Formula, Symmetry, Case, Method, Average volume per atom [Å³ per atom], measured
WPdSi, Pnma, -, DFT-PBE, 14.8, -
orthorhombic ordered InSe0.5S0.5, Pmn2_1, +0.8% biaxial strain in the (001) plane, DFT (r2SCAN), 26.8, -
orthorhombic Ta2O5, Cmmm, -1% biaxial strain in the (100) plane, PET-MAD-S 1.6 (machine-learned potential), 13.6, unstrained Ta2O5 (Pmmm): volume = 12.73 Å³/atom (diffraction)
W5MoN6, Imm2, +4.5% biaxial strain in the (001) plane, DFT (r2SCAN), 11.1, -
zinc blende SiC, -, +3% biaxial strain in the (001) plane, Tersoff (force field), 10.7, unstrained SiC (F-43m): volume = 10.35 Å³/atom (diffraction)
monoclinic Ge4ScBi3Te10, Pm, -, DFT-PBEsol, 30.6, -
monoclinic ordered Ge0.5Si0.5O2, C2, +0.75% uniaxial strain along [100], PET-MAD-S 1.6 (machine-learned potential), 15.4, -
monoclinic ordered TiNiGe0.5Si1.5, Pm, -, DFT-PBE, 14.1, -
orthorhombic Au4PdIn2Sn, Pmm2, -, DFT-PBEsol, 19.5, -
trigonal ordered CdS0.5Te0.5, P3m1, -, PET-OMat-S (machine-learned potential), 31.0, -
Sr2InVO6, Fm-3m, -, SevenNet-0 (machine-learned potential), 13.1, -
LiLaTi2O6, P4/mmm, -, MACE-MPA-0 (machine-learned potential), 11.9, -
tetragonal Fe, I4/mmm, -, DFT (r2SCAN), 11.6, Fe (Im-3m): volume = 11.84 Å³/atom (diffraction)
hexagonal ZrVN2, P-6m2, -, DFT-PBE, 10.4, -
brookite (TiO2), -, -, SevenNet-l3i5+D3(BJ) (machine-learned potential), 10.8, volume = 10.72 Å³/atom (diffraction)
hexagonal WP, P-6m2, -, MACE-MPA-0 (machine-learned potential), 14.4, WP (Pnma): volume = 14.39 Å³/atom (diffraction)